formula; space group; case; functional; remark; T_N (HSE06, fit to magnetic configurations) [K]; measured
TlCuF6; Fm-3m; transition: Néel; HSE06 fit to orders, Monte Carlo; -; 35; -
CuO; C2/c, No. 15; transition: Néel; HSE06 fit to orders, Monte Carlo; -; 102; "CuO (phase not stated): Néel temperature 230 K (paramagnetic to noncollinear spiral antiferromagnetic; collinear below 213 K)"
FeNi4O5; I4/m, No. 87; -; HSE06 fit to orders, Monte Carlo; classical, and 580 K with the quantum factor; 304; -
ReSr2O4; I4/mmm, No. 139; transition: Néel; HSE06 fit to orders, Monte Carlo; -; 601; -
Os2SrO6; P-31m, No. 162; -; HSE06 fit to orders, Monte Carlo; classical, and 466 K with the quantum factor; 279; -
Tc2CrO2F7; C2/c, No. 15; transition: Néel; HSE06 fit to orders, Monte Carlo; -; 308; -
rhombohedral FeBiO3; -; transition: Néel; HSE06 fit to orders, Monte Carlo; -; 502; Néel temperature 370 °C (G-type)
MnLiAs; P4/nmm, No. 129; transition: Néel; HSE06 fit to orders, Monte Carlo; -; 601; Néel temperature 374 K
CoF3; I4/mcm; couplings: orders-hse06, transition: Néel, kelvin: 300; HSE06 fit to orders, Monte Carlo; classical, and 724 K with the quantum factor; 483; CoF3 (R-3c): Néel temperature 460 K
Mn2CaAs2; I4/mmm, No. 139; couplings: orders-hse06, transition: Néel, kelvin: 300; HSE06 fit to orders, Monte Carlo; classical, and 851 K with the quantum factor; 591; Mn2CaAs2 (P-3m1): Néel temperature 62 K (give or take 3, by heat capacity, on a single crystal)
WBiO4; Pna21, No. 33; transition: Néel; HSE06 fit to orders, Monte Carlo; -; 64; -
Fe2Ni6O9; P-31m, No. 162; couplings: orders-hse06, transition: Néel, kelvin: 300; HSE06 fit to orders, Monte Carlo; classical, and 522 K with the quantum factor; 295; -
ScOsO4; P-421m; transition: Néel; HSE06 fit to orders, Monte Carlo; -; 294; -
Cs2Fe2HfO11P2; R32, No. 155; transition: Néel; HSE06 fit to orders, Monte Carlo; -; 453; -
AlMo2B3O9; P-3c1, No. 165; transition: Néel; HSE06 fit to orders, Monte Carlo; -; 10; -
FeCuCa2O3S; P4/nmm, No. 129; -; HSE06 fit to orders, Monte Carlo; classical, and 474 K with the quantum factor; 338; -